Simulation summary

| crystal | symmetry | experiment | theory | V/N [Å³ per atom] |
|---|---|---|---|---|
| CsPd₄Ga₃ | P4/mmm | - | r²SCAN+rVV10 | 21.5 |
| CHA-type silica | - | SiO2 (P3121): volume = 12.62 Å³/atom (diffraction) | r²SCAN+rVV10 | 21.9 |
| RbNi₁₄Cu₇Zn₅Te₂ | P4mm | - | DFT (r2SCAN) | 13.4 |
| In₃Te₂ | R-3m | - | r²SCAN+rVV10 | 30.2 |
| orthorhombic barium bismuth titanate | Cmc2₁ | - | DFT (r2SCAN) | 13.1 |
| Ga5Al4SbAs6P2 | Imm2 | - | hybrid DFT (HSE06) | 23.0 |
| MgTi₃C₂N₂ | R-3m | - | DFT (r2SCAN) | 9.9 |
| half-Heusler HfPtGe | F-43m | - | DFT (r2SCAN) | 19.2 |
| RbTa₈B₂Te₈ | Pmn2₁ | - | DFT (r2SCAN) | 28.3 |
| zinc germanate | I-42d | Zn2GeO4 (R-3): volume = 13.41 Å³/atom (diffraction) | HSEsol | 11.8 |
| cubic scandium oxide | Ia-3 | volume = 11.92 Å³/atom (diffraction) | r²SCAN+rVV10 | 11.8 |
| BiGaO₄ | P2/c | - | DFT (r2SCAN) | 11.5 |